DFT results

Crystal	Space group	Method	Cell volume per atom [Å^3/atom]	experiment
TaNi8	I4/mmm	r²SCAN	11.2	-
Sn$_{5}$TlBr$_{12}$	C2/m	r²SCAN+rVV10	34.0	-
Rb$_{2}$Se	Pnma	r²SCAN+rVV10	37.7	Rb2Se (Fm-3m): volume = 42.97 Å³/atom (diffraction)
Ba2Cu3Ge5	Ibam	r²SCAN	20.4	-